With PBE+U, we obtain for Cs4CuNiF8 in P4/mmm a lattice parameter along the a axis of 4.322 Å and a c-axis length of 14.66 Å. With PBE+D3, we obtain for rhombohedral NaAgClBr in R3m (biaxially strained by +2% in the (0001) plane) (remark: without LO-TO splitting) a highest-frequency Γ mode without LO–TO splitting of 163 cm-1. Calculations on hexagonal Al₂SeS in P6̄m2 (biaxially strained by -2.25% in the (0001) plane) with PET-OMAD-S+D3(BJ) (machine-learned potential) yield a lowest Γ-point phonon frequency excluding acoustic modes (imaginary reported as negative) of 31.57 cm-1. Calculations on trigonal Ga₃Al₅N₈ in P3m1 (P3m1 ordering, 25% unlike pairs) with PBEsol yield a lattice parameter along the a axis of 3.138 Å, a c-axis length of 20.26 Å, a density ρ of 4.383 g cm⁻³ and an avg. NN distance rNN of 1.907 Å. With PBE+U, we obtain for rhombohedral Li₂CoTi₃O₈ in R3̄m a maximum local spin moment of 2.680 μB. With PET-OMAD-S (machine-learned potential), we obtain for trigonal W₂CrO₉ in P3̄m1 a lowest Γ-point phonon frequency excluding acoustic modes (imaginary reported as negative) of -257.1 cm-1. Calculations on anti-NiAs-type niobium(III) nitride with PBE yield a density of states N(E) averaged over approximately EF ± 0.2 eV of 0.305 states/eV per atom, a Fermi velocity averaged over the Fermi surface of 4.397 10⁵ m/s, an arithmetic mean of the Voigt and Reuss shear moduli of 180.9 GPa, a VRH-averaged elastic modulus E of 453.0 GPa, an elastic stiffness coefficient c11 of 465.9 GPa and an elastic stiffness coefficient c12 of 243.2 GPa. In the lab, NbN (hexagonal epsilon, P63/mmc) shows a Young's modulus of 510 GPa (ceramic, 300 K, ultrasonic measurements). In the lab, NbN (phase not stated) shows a shear modulus of 156 GPa (isotropic average). With WC, we obtain for monoclinic Fe₂CoNi in Cm (at p = 10 GPa) a net magnetic moment μ of 1.78 μ_B/atom.